How well do first-principles methods describe CuSiO3·H2O dioptase?

Volume: expt.: 9.92 Å³/atom (diffraction) | calculated: B3LYP 10.23 Å³/atom; DFT (PBE) 10.29 Å³/atom; PBE0 9.98 Å³/atom; optB86b-vdW 10.05 Å³/atom; BLYP 10.59 Å³/atom; rVV10 10.25 Å³/atom; r2SCAN meta-GGA 9.92 Å³/atom; SCAN 9.83 Å³/atom; HSE06 hybrid DFT 10 Å³/atom; vdW-DF-cx 9.98 Å³/atom; DFT (PBEsol) 9.87 Å³/atom; rev-vdW-DF2 10.08 Å³/atom; HSEsol 9.71 Å³/atom; r2SCAN, at 300 K with vibrations 10.03 Å³/atom
Lattice constant a: expt.: 14.66 Å (dioptase); 14.61 Å (dioptase (phenacite type)); 14.566 Å (dioptase, single crystal, X-ray diffraction); 14.597 Å (diffraction) | calculated: rVV10 14.75 Å; B3LYP 14.74 Å; MS2 14.61 Å; DFT (PBEsol) 14.57 Å; RPBE 14.95 Å; r2SCAN+U 14.59 Å; r2SCAN meta-GGA 14.57 Å; r2SCAN0 14.52 Å; BLYP 14.91 Å; DFT (PBE) 14.77 Å; PBE+D3 14.65 Å; DFT-LDA 14.38 Å; PBE0 14.62 Å; r2SCAN+D4 14.54 Å
Lattice constant c: expt.: 7.192 Å (diffraction); 7.8 Å (dioptase (phenacite type)); 7.796 Å (diffraction) | calculated: DFT (PBE) 7.849 Å; r2SCAN+U 7.744 Å; LAK 7.806 Å; PBE0 7.766 Å; vdW-DF-cx 7.771 Å; DFT (PBEsol) 7.732 Å; r2SCAN+D4 7.733 Å; SCAN 7.726 Å; HSE06 hybrid DFT 7.77 Å; AM05 7.759 Å; DFT-LDA 7.627 Å; vdW-DF3-opt2 7.78 Å; r2SCAN meta-GGA 7.747 Å; vdW-DF2 7.968 Å
Band gap: expt.: 3.8 eV (rhombohedral dioptase, hexahydrate, powder, 300 K, UV-VIS reflectance) | calculated: HSE06 hybrid DFT 4.31 eV; DFT (PBE) 0.95 eV; BEEF-vdW 0.89 eV; DFT (PBEsol) 0.85 eV; PBE+D3 0.96 eV; MS2 2.10 eV; r2SCANh 3.43 eV; vdW-DF3-opt2 0.75 eV; r2SCAN+D4 1.85 eV; vdW-DF-cx 0.74 eV; DFT-LDA 0.67 eV; RPBE 0.97 eV; r2SCAN meta-GGA 1.84 eV; PBE0 5.11 eV
Curie-Weiss temperature: expt.: -70 K (dioptase, polycrystal, vibrating-sample magnetometer) | calculated: r2SCAN+U -17 K
Density: expt.: 3.296 g/cm³ (dioptase, single crystal, calculated from X-ray cell) | calculated: r2SCAN meta-GGA 3.3 g/cm³; r2SCAN+U 3.3 g/cm³
Formation energy: expt.: -324.8 kcal/mol for CuSiO3(H2O), or -1.761 eV/atom (formation enthalpy, dioptase) | calculated: optB88-vdW -1.64 eV/atom; BLYP -1.556 eV/atom; DFT-LDA -1.808 eV/atom; HSE06 hybrid DFT -1.673 eV/atom; HSEsol -1.732 eV/atom; r2SCAN meta-GGA -1.695 eV/atom; PBE0 -1.678 eV/atom; vdW-DF3-opt2 -1.625 eV/atom; DFT (PBEsol) -1.595 eV/atom; DFT (PBE) -1.524 eV/atom; LAK -1.758 eV/atom; r2SCAN+U -1.777 eV/atom; B3LYP -1.704 eV/atom; r2SCAN0 -1.813 eV/atom